Relaxed structures from a DFT study of Co on Hf's site in HfO2 (P42/nmc)

They can include metastable forms and reference structures, such as a clean host or a free molecule. Learned potentials proposed many of the starting structures, and made any amorphous part.

A periodic cell (CoHf47O96, atomic moments summing to 4.8 μB), relaxed in r2SCAN:
144
Lattice="0 -7.1528 10.4038 7.1528 -10.7293 0 7.1528 10.7293 0" pbc="T T T"
O 4.489 -6.278 0.301
O 8.059 -6.238 0.271
O 4.482 -2.704 0.275
O 8.026 -2.662 0.307
O 11.647 -2.662 0.306
O 0.94 0.896 0.342
O 4.433 0.892 0.342
O 8.034 0.896 0.293
O 11.636 0.895 0.292
O 4.461 4.495 0.272
O 8.03 4.452 0.3
O 8.043 8.025 0.274
Hf 8.072 -8.008 1.279
Hf 4.473 -4.484 1.301
Hf 8.048 -4.459 1.293
Hf 11.623 -4.46 1.296
Hf 0.919 -0.926 1.283
Hf 4.448 -0.929 1.285
Hf 8.027 -0.874 1.329
Hf 11.646 -0.876 1.329
Hf 4.445 2.72 1.275
Hf 8.026 2.663 1.33
Hf 11.642 2.661 1.33
Hf 8.047 6.248 1.302
O 9.836 -7.82 2.242
O 2.683 -1.131 2.244
O 6.313 -8.128 2.325
O 2.683 -4.506 2.305
O 6.263 -4.473 2.309
O 9.835 -4.437 2.3
O 9.836 -0.863 2.295
O 6.208 -0.817 2.33
O 13.463 -0.81 2.328
O 6.205 2.599 2.324
O 9.834 2.657 2.3
O 6.256 6.26 2.309
O 4.485 -6.299 2.892
O 8.022 -6.223 2.892
O 0.867 -2.728 2.891
O 4.499 -2.729 2.891
O 8.036 -2.642 2.892
O 11.636 -2.638 2.892
O 8.036 0.894 2.905
O 11.634 0.899 2.905
O 8.032 4.431 2.891
O 4.497 4.511 2.892
O 8.224 -9.844 2.981
O 4.295 0.887 2.981
Hf 6.299 -9.837 3.941
Hf 9.835 -6.334 3.879
Hf 2.682 -6.237 3.921
Hf 6.257 -6.246 3.897
Hf 6.264 -2.697 3.895
Hf 9.835 -2.707 3.919
Hf 13.408 -2.699 3.896
Hf 2.683 -2.614 3.879
Co 2.683 0.89 3.898
Hf 6.219 0.893 3.941
Hf 9.835 0.894 3.882
Hf 6.261 4.483 3.899
O 9.835 -8.234 4.849
O 6.197 -11.672 4.911
O 6.196 -7.999 4.913
O 6.264 -4.472 4.93
O 9.843 -4.51 4.882
O 13.41 -4.472 4.929
O 2.677 -4.436 4.881
O 6.327 -0.945 4.913
O 9.836 -0.889 4.905
O 2.686 -0.712 4.852
O 6.319 2.727 4.911
O 9.838 2.676 4.907
O 4.494 -9.836 5.491
O 8.113 -6.31 5.482
O 11.564 -6.313 5.482
O 4.414 -6.227 5.506
O 8.111 -2.716 5.5
O 11.568 -2.714 5.499
O 0.953 -2.633 5.476
O 4.41 -2.636 5.476
O 8.028 0.895 5.49
O 8.101 4.499 5.506
O 7.778 -9.837 5.573
O 4.741 0.89 5.574
Hf 8.006 -11.603 6.526
Hf 8.011 -8.073 6.528
Hf 11.663 -8.074 6.526
Hf 4.462 -8.042 6.483
Hf 8.06 -4.503 6.496
Hf 11.609 -4.504 6.495
Hf 0.906 -4.436 6.498
Hf 4.461 -4.437 6.501
Hf 4.509 -0.876 6.528
Hf 8.057 -0.902 6.478
Hf 11.615 -0.904 6.481
Hf 8.057 2.689 6.486
O 6.233 -11.64 7.528
O 9.834 -11.629 7.468
O 9.837 -8.074 7.472
O 2.683 -8.038 7.504
O 6.237 -8.034 7.532
O 6.265 -4.474 7.502
O 9.835 -4.515 7.511
O 13.407 -4.476 7.501
O 2.683 -4.426 7.499
O 6.286 -0.909 7.529
O 9.835 -0.887 7.508
O 6.28 2.695 7.531
O 8.032 -13.407 8.084
O 4.468 -9.833 8.084
O 8.042 -9.84 8.118
O 8.04 -6.276 8.097
O 11.631 -6.275 8.097
O 0.903 -6.236 8.113
O 4.464 -6.232 8.114
O 4.487 -2.673 8.084
O 8.063 -2.707 8.096
O 11.609 -2.707 8.095
O 4.476 0.884 8.118
O 8.05 0.897 8.084
Hf 6.243 -13.415 9.101
Hf 2.682 -9.857 9.079
Hf 6.238 -9.834 9.119
Hf 9.834 -9.811 9.111
Hf 2.683 -6.267 9.113
Hf 6.253 -6.257 9.109
Hf 13.417 -6.257 9.106
Hf 9.836 -6.249 9.103
Hf 2.683 -2.668 9.078
Hf 6.277 -2.685 9.101
Hf 9.836 -2.697 9.114
Hf 6.278 0.894 9.118
O 6.286 -15.201 10.118
O 6.259 -11.629 10.115
O 9.834 -11.602 10.094
O 2.683 -8.064 10.091
O 6.233 -8.041 10.126
O 9.834 -8.037 10.103
O 13.443 -8.041 10.125
O 2.689 -4.459 10.082
O 6.232 -4.47 10.117
O 9.836 -4.479 10.117
O 6.263 -0.898 10.117
O 9.838 -0.91 10.113

A periodic cell (CoHf47O96, charge +2, atomic moments summing to 1 μB), relaxed in r2SCAN:
144
Lattice="0 -7.1528 10.4038 7.1528 -10.7293 0 7.1528 10.7293 0" pbc="T T T"
O 8.058 -6.141 0.197
O 4.423 4.59 0.2
O 4.44 -6.281 0.306
O 4.452 -2.686 0.277
O 7.971 -2.618 0.268
O 11.663 -2.615 0.267
O 4.403 0.941 0.341
O 7.942 0.926 0.264
O 11.69 0.936 0.258
O 8.023 4.447 0.286
O 8.017 8.055 0.283
O 0.92 0.942 0.368
Hf 7.97 -7.898 1.178
Hf 4.481 2.825 1.156
Hf 4.46 -4.453 1.29
Hf 8.002 -4.388 1.265
Hf 11.607 -4.383 1.263
Hf 0.925 -0.863 1.331
Hf 4.376 -0.866 1.31
Hf 7.957 -0.835 1.295
Hf 11.646 -0.825 1.289
Hf 7.998 2.684 1.314
Hf 11.592 2.683 1.329
Hf 7.992 6.28 1.28
O 9.806 -8.211 2.245
O 2.655 -1.479 2.156
O 6.312 -8.225 2.303
O 6.26 -4.689 2.254
O 2.648 -4.636 2.323
O 9.809 -4.483 2.325
O 6.182 -0.918 2.336
O 9.799 -0.918 2.262
O 13.422 -0.886 2.342
O 6.136 2.507 2.296
O 9.789 2.571 2.303
O 6.196 6.05 2.254
O 8.08 -6.367 2.815
O 4.391 4.353 2.806
O 4.47 -6.465 2.931
O 4.525 -2.953 2.933
O 0.787 -2.947 2.919
O 7.988 -2.708 2.862
O 11.632 -2.707 2.88
O 7.96 0.824 2.904
O 11.613 0.838 2.894
O 7.976 4.27 2.914
O 4.177 0.495 3.005
O 8.282 -10.242 3.077
O 9.811 -8.253 3.688
Hf 6.307 -9.85 3.847
Hf 2.646 -2.79 3.807
Hf 9.796 -2.563 3.819
Hf 6.037 0.873 3.803
Hf 2.634 -6.279 3.873
Hf 6.272 -6.285 3.866
Hf 9.814 -6.018 3.876
Hf 9.768 0.914 3.87
Hf 6.172 4.424 3.856
Hf 13.383 -2.668 3.982
Hf 6.236 -2.647 3.978
Co 2.64 0.712 4.207
O 6.441 -11.572 4.938
O 6.472 -8.08 4.919
O 13.257 -4.555 4.874
O 6.47 -4.52 4.862
O 9.868 -4.287 4.919
O 2.689 -1 4.866
O 9.907 -0.866 4.907
O 6.133 -0.806 4.949
O 6.125 2.623 4.933
O 9.889 2.687 4.928
O 2.724 -4.558 4.955
O 11.378 -6.332 5.43
O 4.599 -9.811 5.474
O 8.429 -9.761 5.538
O 4.635 -6.271 5.511
O 8.348 -6.309 5.462
O 0.883 -2.751 5.475
O 4.553 -2.723 5.496
O 7.997 -2.586 5.474
O 11.776 -2.613 5.523
O 8.134 0.911 5.494
O 4.145 0.977 5.467
O 8.01 4.447 5.492
Hf 8.061 -11.661 6.463
Hf 4.442 -8.056 6.492
Hf 0.928 -4.512 6.538
Hf 4.456 -4.501 6.539
Hf 8.058 -4.427 6.456
Hf 11.636 -4.448 6.466
Hf 4.479 -0.911 6.474
Hf 8.073 -0.839 6.537
Hf 11.627 -0.838 6.526
Hf 8.11 2.665 6.502
Hf 7.956 -8.015 6.576
Hf 11.742 -8.026 6.574
O 9.853 -7.998 7.368
O 6.272 -11.592 7.516
O 9.844 -11.566 7.506
O 2.698 -7.983 7.53
O 9.845 -4.522 7.497
O 6.283 -4.427 7.484
O 13.416 -4.44 7.488
O 6.272 -0.865 7.511
O 9.85 -0.875 7.528
O 6.184 -7.988 7.561
O 2.689 -4.385 7.556
O 6.356 2.731 7.558
O 8.053 -13.328 8.043
O 4.448 -9.82 8.08
O 8.01 -9.728 8.073
O 8.012 -6.278 8.062
O 11.679 -6.277 8.051
O 0.927 -6.154 8.137
O 4.446 -6.141 8.129
O 8.081 -2.687 8.071
O 11.606 -2.695 8.092
O 4.476 -2.602 8.053
O 8.078 0.909 8.092
O 4.521 0.984 8.055
Hf 6.263 -13.342 9.046
Hf 9.844 -9.752 9.022
Hf 9.848 -6.218 9.009
Hf 6.277 -2.621 9.046
Hf 2.691 -9.826 9.148
Hf 6.229 -9.788 9.125
Hf 6.243 -6.232 9.116
Hf 13.439 -6.218 9.129
Hf 9.844 -2.687 9.138
Hf 2.689 -2.56 9.072
Hf 6.301 0.949 9.133
Hf 2.692 -6.191 9.168
O 9.835 -7.986 10.038
O 6.346 -15.124 10.105
O 6.211 -11.589 10.103
O 9.824 -11.497 10.1
O 2.669 -8.002 10.113
O 6.183 -8.003 10.139
O 13.449 -7.997 10.142
O 9.821 -4.496 10.12
O 6.145 -4.402 10.104
O 6.284 -0.859 10.097
O 9.815 -0.892 10.131
O 2.665 -4.365 10.178

A periodic cell (CoHf47O96, charge +5, atomic moments summing to 3.8 μB), relaxed in r2SCAN:
144
Lattice="0 -7.1528 10.4038 7.1528 -10.7293 0 7.1528 10.7293 0" pbc="T T T"
O 7.859 -6.12 0.181
O 4.348 -2.746 0.224
O 8.022 0.788 0.222
O 4.405 4.357 0.198
O 8 7.864 0.213
O 4.452 -6.341 0.304
O 7.944 -2.667 0.253
O 11.703 0.825 0.266
O 8.008 4.318 0.304
O 11.702 -2.759 0.371
O 0.831 0.838 0.362
O 4.165 0.872 0.489
Hf 7.839 -7.93 1.015
Hf 0.824 -1.072 1.137
Hf 11.6 -4.604 1.205
Hf 4.481 -1.007 1.211
Hf 4.528 -4.517 1.255
Hf 8.073 -4.433 1.31
Hf 11.63 -0.968 1.331
Hf 8.009 -0.936 1.347
Hf 8.044 2.538 1.29
Hf 11.602 2.608 1.309
Hf 4.55 2.658 1.329
Hf 7.977 6.105 1.343
O 9.566 -8.411 2.162
O 6.296 -8.328 2.272
O 6.293 -4.584 2.326
O 9.805 -0.995 2.291
O 2.626 -0.868 2.297
O 6.16 -0.752 2.347
O 6.274 2.526 2.332
O 6.142 6.017 2.315
O 2.713 -4.57 2.353
O 9.883 -4.319 2.358
O 13.602 -0.629 2.429
O 9.805 2.668 2.362
O 8.157 -6.312 2.794
O 0.852 -2.81 2.765
O 4.484 -2.722 2.782
O 4.298 4.254 2.819
O 4.565 -6.443 2.922
O 7.975 -2.614 2.889
O 8.071 0.849 2.866
O 11.496 0.855 2.865
O 8.035 4.45 2.925
O 8.983 -9.258 3.013
O 11.763 -2.42 2.963
O 4.312 1.155 3.252
Hf 2.724 -6.351 3.805
Hf 2.69 -2.987 3.844
Hf 9.88 -2.533 3.844
O 2.622 -0.89 3.756
Hf 6.069 -9.78 3.873
Hf 6.206 -2.594 3.918
Hf 6.297 0.95 3.935
Hf 6.352 -6.195 3.971
Hf 9.825 -6.037 3.985
Hf 13.523 -2.483 3.976
Hf 9.777 1.002 3.954
Hf 6.238 4.588 3.966
Co 2.995 1.017 4.425
O 6.735 -8.131 4.821
O 6.181 -4.356 4.915
O 13.573 -4.293 4.869
O 9.847 -0.779 4.946
O 6.061 2.704 4.935
O 6.488 -11.447 5.029
O 9.942 -7.778 5.034
O 2.736 -4.683 4.971
O 9.861 -4.272 4.973
O 6.144 -0.838 4.991
O 9.82 2.743 5.027
O 4.576 -9.707 5.432
O 11.726 -6.01 5.434
O 1.154 -2.595 5.41
O 4.256 -2.631 5.42
O 7.962 0.986 5.443
O 8.707 -9.937 5.497
O 4.745 -6.329 5.54
O 8.052 -6.095 5.456
O 8.006 -2.567 5.493
O 11.725 -2.511 5.495
O 7.815 4.472 5.546
O 4.291 0.876 5.728
Hf 8.161 -7.957 6.446
Hf 11.645 -7.81 6.449
Hf 4.482 -4.469 6.479
Hf 0.874 -4.439 6.488
Hf 8.098 -4.316 6.525
Hf 11.617 -4.266 6.533
Hf 8.076 -0.785 6.489
Hf 11.582 -0.768 6.539
Hf 7.999 -11.642 6.614
Hf 4.619 -0.956 6.649
Hf 7.999 2.748 6.609
Hf 4.407 -7.983 6.66
O 9.87 -11.733 7.397
O 6.308 -8.024 7.476
O 6.305 -4.562 7.537
O 2.691 -4.401 7.503
O 13.402 -4.322 7.479
O 9.813 -0.794 7.53
O 6.193 -11.602 7.581
O 9.938 -8.157 7.585
O 2.624 -7.954 7.614
O 9.86 -4.479 7.561
O 6.394 -0.968 7.608
O 6.203 2.67 7.594
O 8.016 -13.332 8.02
O 8.042 -9.903 8.028
O 8.154 -6.391 8.028
O 11.643 -6.258 8.04
O 4.559 -2.719 8.025
O 4.435 -9.765 8.054
O 0.851 -6.211 8.131
O 8.088 -2.79 8.126
O 11.547 -2.629 8.088
O 8.034 0.934 8.057
O 4.445 -6.282 8.188
O 4.511 0.592 8.219
Hf 6.355 -6.321 8.988
Hf 2.712 -2.701 8.982
Hf 6.219 -13.369 9.055
Hf 2.647 -9.96 9.134
Hf 9.856 -9.859 9.058
Hf 6.249 -9.841 9.072
Hf 9.901 -6.371 9.111
Hf 13.385 -6.369 9.144
Hf 6.308 -2.812 9.129
Hf 6.285 0.747 9.149
Hf 2.632 -6.294 9.213
Hf 9.838 -2.815 9.184
O 6.252 -15.208 10.05
O 9.816 -11.655 10.103
O 6.091 -11.582 10.114
O 6.066 -8.044 10.113
O 2.451 -4.412 10.088
O 9.789 -1.009 10.144
O 13.449 -8.16 10.186
O 2.567 -8.139 10.201
O 9.926 -8.128 10.162
O 6.16 -4.608 10.167
O 9.856 -4.599 10.19
O 6.24 -1.046 10.168

A periodic cell (CoHf47O96, charge +4, atomic moments summing to 1 μB), relaxed in r2SCAN with forces of up to 0.11 eV/Å left:
144
Lattice="0 -7.1528 10.4038 7.1528 -10.7293 0 7.1528 10.7293 0" pbc="T T T"
O 8.044 -6.171 0.244
O 4.45 -2.747 0.231
O 8.021 7.865 0.209
O 4.542 -6.331 0.307
O 11.705 -2.7 0.337
O 8.035 -2.64 0.26
O 0.874 0.821 0.344
O 8.035 0.848 0.255
O 11.774 0.881 0.304
O 4.375 4.38 0.259
O 8.045 4.396 0.303
O 4.315 0.881 0.425
Hf 7.972 -8.033 1.096
Hf 0.823 -1.071 1.141
Hf 11.629 -4.561 1.229
Hf 4.513 -0.999 1.224
Hf 4.487 -4.528 1.254
Hf 8.006 -4.433 1.318
Hf 8.038 -0.901 1.337
Hf 11.653 -0.911 1.324
Hf 8.075 2.609 1.307
Hf 11.662 2.625 1.347
Hf 4.548 2.652 1.352
Hf 8.016 6.145 1.359
O 6.344 -8.258 2.335
O 9.761 -7.738 2.292
O 6.215 -4.307 2.321
O 9.865 -4.315 2.316
O 9.828 -0.856 2.317
O 2.63 -0.69 2.261
O 6.199 -0.711 2.338
O 6.228 6.294 2.341
O 2.718 -4.455 2.365
O 13.58 -0.593 2.387
O 6.299 2.679 2.353
O 9.841 2.714 2.356
O 9.005 -8.895 2.817
O 0.913 -2.639 2.78
O 4.427 -2.521 2.832
O 4.547 -6.314 2.912
O 7.999 -6.029 2.899
O 8.014 -2.536 2.905
O 11.72 -2.402 2.945
O 8.047 0.933 2.873
O 11.553 0.924 2.911
O 4.461 4.524 2.872
O 8.052 4.518 2.928
O 4.346 1.283 3.129
O 2.627 -0.612 3.706
Hf 2.715 -6.337 3.893
Hf 9.808 -6.067 3.895
Hf 2.683 -2.879 3.873
Hf 6.222 -2.608 3.893
Hf 9.874 -2.574 3.861
Hf 13.488 -2.595 3.919
Hf 6.262 0.945 3.92
Hf 9.775 0.934 3.921
Hf 6.109 -9.792 3.95
Hf 6.29 -6.195 3.997
Hf 6.244 4.534 3.969
Co 2.91 1.16 4.236
O 6.456 -8.038 4.926
O 10.015 -7.891 4.919
O 2.703 -4.586 4.942
O 6.184 -4.374 4.938
O 9.828 -4.322 4.943
O 13.577 -4.348 4.926
O 6.383 -11.561 4.997
O 6.143 -0.829 4.972
O 9.847 -0.825 4.964
O 6.105 2.689 4.963
O 9.867 2.681 4.993
O 8.404 -9.85 5.38
O 1.163 -2.562 5.415
O 4.256 -2.597 5.434
O 4.597 -9.789 5.475
O 4.572 -6.271 5.545
O 8.113 -6.19 5.487
O 11.695 -6.108 5.492
O 7.98 -2.604 5.506
O 11.688 -2.613 5.494
O 7.992 0.945 5.452
O 7.969 4.449 5.527
O 4.175 0.837 5.588
Hf 8.082 -8.028 6.461
Hf 11.642 -7.937 6.498
Hf 0.911 -4.444 6.503
Hf 4.467 -4.424 6.493
Hf 8.081 -4.379 6.526
Hf 11.643 -4.362 6.547
Hf 8.083 -0.825 6.503
Hf 11.616 -0.85 6.53
Hf 7.991 -11.58 6.56
Hf 4.455 -8.012 6.605
Hf 4.583 -0.909 6.614
Hf 8.046 2.711 6.586
O 9.848 -11.678 7.354
O 6.309 -8.065 7.523
O 9.851 -8.076 7.533
O 6.262 -4.509 7.537
O 13.426 -4.472 7.524
O 2.708 -4.417 7.511
O 9.836 -0.88 7.549
O 6.225 -11.61 7.577
O 2.676 -8.035 7.593
O 9.862 -4.48 7.55
O 6.355 -0.915 7.595
O 6.257 2.7 7.566
O 8.023 -13.384 8.029
O 8.054 -9.886 8.043
O 4.462 -9.818 8.068
O 8.077 -6.29 8.069
O 11.629 -6.303 8.09
O 0.916 -6.248 8.124
O 8.078 -2.771 8.119
O 4.525 -2.667 8.054
O 11.621 -2.686 8.101
O 4.51 0.803 8.114
O 8.059 0.903 8.067
O 4.468 -6.318 8.17
Hf 6.27 -13.392 9.101
Hf 2.682 -9.942 9.111
Hf 6.263 -9.846 9.093
Hf 9.862 -9.816 9.078
Hf 6.308 -6.287 9.07
Hf 9.844 -6.304 9.087
Hf 13.415 -6.315 9.115
Hf 6.286 -2.776 9.115
Hf 9.854 -2.775 9.142
Hf 2.685 -2.704 9.051
Hf 6.276 0.777 9.136
Hf 2.675 -6.323 9.186
O 9.897 -11.611 10.043
O 6.362 -15.196 10.098
O 6.246 -11.615 10.142
O 6.146 -8.056 10.137
O 9.94 -8.058 10.149
O 2.523 -4.487 10.075
O 2.625 -8.152 10.21
O 13.486 -8.137 10.152
O 6.201 -4.54 10.17
O 9.873 -4.546 10.174
O 6.197 -1.017 10.159
O 9.889 -0.989 10.152

A periodic cell (CoHf47O96, charge +7), relaxed in r2SCAN:
144
Lattice="0 -7.1528 10.4038 7.1528 -10.7293 0 7.1528 10.7293 0" pbc="T T T"
O 4.585 -6.362 0.248
O 8.101 -6.208 0.231
O 4.428 -2.812 0.226
O 8.105 -2.644 0.23
O 7.963 0.863 0.242
O 8.003 7.795 0.171
O 11.594 -2.672 0.258
O 0.815 0.76 0.299
O 11.862 0.869 0.294
O 4.287 4.363 0.302
O 7.963 4.365 0.277
O 4.319 0.823 0.482
Hf 7.945 -8.077 1.07
Hf 0.792 -1.14 1.097
Hf 4.484 -4.597 1.226
Hf 11.601 -4.528 1.187
Hf 4.519 -1.072 1.228
Hf 7.972 -4.437 1.314
Hf 8.064 -0.903 1.328
Hf 11.653 -0.902 1.321
Hf 4.521 2.644 1.345
Hf 8.072 2.607 1.326
Hf 11.689 2.609 1.321
Hf 8.019 6.1 1.356
O 2.562 -0.697 2.243
O 9.724 -7.819 2.333
O 6.184 -4.285 2.332
O 9.841 -4.344 2.266
O 9.85 -0.952 2.326
O 6.202 -0.713 2.341
O 9.873 2.697 2.34
O 6.209 6.143 2.336
O 6.364 -8.334 2.351
O 2.74 -4.542 2.384
O 13.588 -0.67 2.397
O 6.271 2.581 2.386
O 9.017 -8.999 2.748
O 0.901 -2.762 2.737
O 8.117 0.888 2.826
O 4.589 -6.367 2.853
O 7.974 -6.076 2.87
O 7.99 -2.567 2.893
O 4.366 -2.482 2.874
O 11.742 -2.542 2.852
O 11.548 0.854 2.873
O 4.396 4.418 2.887
O 8.042 4.418 2.919
O 4.257 1.179 3.314
O 2.422 -0.676 3.643
Hf 2.77 -6.42 3.825
Hf 9.896 -2.63 3.791
Hf 6.331 0.878 3.845
Hf 9.776 -6.118 3.932
Hf 2.646 -2.982 3.894
Hf 6.217 -2.696 3.905
Hf 13.48 -2.679 3.87
Hf 9.817 0.892 3.922
Hf 6.189 4.482 3.919
Hf 6.109 -9.837 3.955
Hf 6.301 -6.25 3.995
Co 2.704 1.042 4.221
O 2.515 -4.712 4.946
O 6.197 -4.471 4.943
O 13.491 -4.409 4.907
O 9.615 -4.336 4.891
O 5.701 2.489 4.943
O 6.278 -11.663 5.003
O 6.276 -8.06 4.975
O 9.914 -8.013 4.968
O 9.763 -0.873 4.964
O 5.959 -0.808 4.966
O 9.789 2.641 4.995
O 8.119 -9.852 5.194
O 4.528 -9.854 5.442
O 4.236 -2.761 5.447
O 11.56 -2.673 5.43
O 1.091 -2.628 5.383
O 7.876 0.935 5.407
O 4.461 -6.306 5.507
O 8.07 -6.282 5.484
O 11.558 -6.1 5.486
O 7.763 -2.582 5.535
O 7.674 4.294 5.53
O 3.54 0.461 5.736
Hf 8.055 -8.092 6.438
Hf 0.902 -4.604 6.423
Hf 7.835 -11.631 6.453
Hf 4.421 -4.552 6.548
Hf 8.035 -4.401 6.513
Hf 11.562 -0.925 6.51
Hf 8.111 -0.833 6.479
Hf 4.504 -8.076 6.572
Hf 11.595 -7.842 6.592
Hf 11.688 -4.358 6.556
Hf 4.72 -1.11 6.596
O 2.758 -0.467 6.579
Hf 8.099 2.64 6.644
O 9.88 -4.506 7.516
O 6.182 -4.399 7.547
O 13.505 -4.3 7.502
O 6.158 -11.618 7.564
O 6.32 -8.087 7.553
O 2.723 -8.027 7.598
O 9.789 -8.019 7.589
O 2.645 -4.414 7.551
O 6.426 -0.973 7.629
O 9.815 -0.907 7.567
O 6.241 2.69 7.551
O 8.182 -13.056 8.024
O 8.085 -9.955 7.978
O 4.488 0.761 8.017
O 8.069 0.919 8.036
O 4.463 -9.831 8.058
O 0.923 -6.279 8.081
O 11.659 -6.269 8.076
O 8.006 -6.168 8.065
O 8.1 -2.851 8.117
O 11.631 -2.681 8.065
O 4.416 -2.543 8.073
O 4.469 -6.274 8.161
Hf 6.343 -13.376 9.044
Hf 9.787 -6.249 9.036
Hf 2.704 -9.997 9.124
Hf 6.295 -9.872 9.056
Hf 9.873 -9.735 9.149
Hf 6.287 -6.301 9.134
Hf 6.307 -2.791 9.101
Hf 9.877 -2.809 9.112
Hf 6.245 0.732 9.078
Hf 2.68 -6.395 9.184
Hf 13.446 -6.374 9.157
Hf 2.672 -2.814 9.184
O 9.936 -11.613 9.882
O 6.405 -15.196 10.056
O 13.468 -8.206 10.134
O 6.139 -8.11 10.149
O 6.108 -1.017 10.145
O 6.307 -11.625 10.15
O 2.618 -8.203 10.212
O 9.906 -7.957 10.186
O 2.546 -4.596 10.159
O 9.876 -4.554 10.188
O 6.101 -4.536 10.182
O 9.874 -1.052 10.168

A periodic cell (CoHf47O96, charge +6, atomic moments summing to 2.7 μB), relaxed in r2SCAN:
144
Lattice="0 -7.1528 10.4038 7.1528 -10.7293 0 7.1528 10.7293 0" pbc="T T T"
O 7.935 -6.105 0.148
O 4.372 -2.752 0.225
O 7.981 -2.641 0.238
O 7.992 0.838 0.22
O 4.404 4.414 0.222
O 8.024 7.875 0.215
O 4.509 -6.329 0.292
O 11.69 -2.701 0.314
O 11.75 0.858 0.262
O 7.996 4.354 0.292
O 0.881 0.862 0.373
O 4.197 0.869 0.499
Hf 7.845 -7.907 1.011
Hf 0.831 -1.055 1.136
Hf 11.611 -4.534 1.193
Hf 4.498 -1.018 1.217
Hf 4.52 -4.52 1.27
Hf 8.059 -4.406 1.285
Hf 8.034 -0.898 1.328
Hf 11.653 -0.921 1.309
Hf 8.058 2.583 1.302
Hf 11.618 2.623 1.301
Hf 4.546 2.687 1.3
Hf 7.974 6.13 1.342
O 9.54 -8.412 2.197
O 6.302 -8.294 2.282
O 6.305 -4.561 2.331
O 9.83 -0.966 2.288
O 6.172 -0.719 2.342
O 6.273 2.528 2.325
O 6.154 6.062 2.335
O 2.697 -4.56 2.374
O 9.873 -4.349 2.351
O 2.658 -0.803 2.366
O 13.587 -0.62 2.405
O 9.829 2.678 2.361
O 8.152 -6.334 2.777
O 0.874 -2.761 2.777
O 4.481 -2.713 2.798
O 8.1 0.86 2.85
O 4.317 4.246 2.831
O 4.558 -6.397 2.911
O 7.985 -2.592 2.879
O 11.759 -2.465 2.914
O 11.518 0.859 2.865
O 8.02 4.415 2.919
O 8.966 -9.285 3.014
O 4.295 1.208 3.273
Hf 2.717 -6.365 3.807
Hf 9.892 -2.54 3.814
O 2.707 -0.802 3.82
Hf 6.082 -9.805 3.884
Hf 6.351 -6.231 3.938
Hf 2.689 -2.989 3.875
Hf 6.231 -2.631 3.94
Hf 6.331 0.925 3.899
Hf 9.8 0.975 3.949
Hf 9.824 -6.032 3.964
Hf 13.501 -2.553 3.961
Hf 6.214 4.538 3.956
Co 2.948 1.035 4.416
O 6.686 -8.125 4.824
O 9.969 -7.934 4.944
O 6.259 -4.419 4.92
O 9.812 -4.263 4.946
O 13.522 -4.34 4.9
O 5.977 2.654 4.917
O 6.441 -11.509 5.008
O 2.692 -4.698 4.977
O 6.062 -0.83 4.973
O 9.838 -0.805 4.955
O 9.823 2.72 5.033
O 4.578 -9.74 5.431
O 8.148 -6.165 5.449
O 11.617 -6.068 5.439
O 4.276 -2.697 5.435
O 1.148 -2.62 5.404
O 7.945 0.963 5.431
O 8.59 -9.941 5.459
O 4.718 -6.342 5.536
O 7.923 -2.562 5.501
O 11.706 -2.552 5.476
O 7.784 4.423 5.544
O 4.142 0.824 5.731
Hf 8.099 -8.001 6.457
Hf 11.64 -7.871 6.483
Hf 0.872 -4.483 6.508
Hf 4.463 -4.521 6.514
Hf 8.062 -4.344 6.501
Hf 11.618 -4.311 6.523
Hf 8.079 -0.801 6.509
Hf 11.584 -0.807 6.529
Hf 7.981 -11.669 6.593
Hf 4.402 -8.014 6.65
Hf 4.603 -1.009 6.643
Hf 8.036 2.718 6.615
O 9.848 -11.75 7.375
O 6.287 -8.06 7.486
O 9.876 -8.126 7.542
O 6.275 -4.542 7.54
O 9.847 -4.511 7.542
O 13.384 -4.459 7.503
O 2.685 -4.418 7.528
O 9.817 -0.854 7.549
O 6.192 -11.626 7.58
O 2.643 -8.008 7.641
O 6.371 -0.958 7.61
O 6.227 2.671 7.569
O 7.991 -13.384 7.996
O 8.036 -9.909 8.018
O 4.436 -9.808 8.05
O 8.089 -6.366 8.024
O 11.62 -6.311 8.047
O 4.532 -2.693 8.05
O 0.89 -6.233 8.13
O 8.078 -2.795 8.11
O 11.568 -2.673 8.071
O 4.501 0.687 8.149
O 8.046 0.906 8.05
O 4.434 -6.286 8.177
Hf 6.322 -6.297 9.023
Hf 2.68 -2.677 9.002
Hf 6.215 -13.343 9.069
Hf 2.662 -9.953 9.146
Hf 6.247 -9.833 9.066
Hf 9.848 -9.809 9.058
Hf 9.848 -6.315 9.067
Hf 13.381 -6.32 9.104
Hf 6.294 -2.774 9.127
Hf 9.831 -2.789 9.149
Hf 6.277 0.785 9.125
Hf 2.64 -6.283 9.249
O 6.291 -15.185 10.049
O 6.146 -11.573 10.134
O 9.845 -11.609 10.073
O 9.897 -8.066 10.145
O 6.079 -8.048 10.116
O 2.518 -4.403 10.131
O 2.593 -8.141 10.237
O 13.497 -8.13 10.16
O 6.122 -4.569 10.159
O 9.861 -4.566 10.182
O 6.229 -0.998 10.168
O 9.832 -1.012 10.159
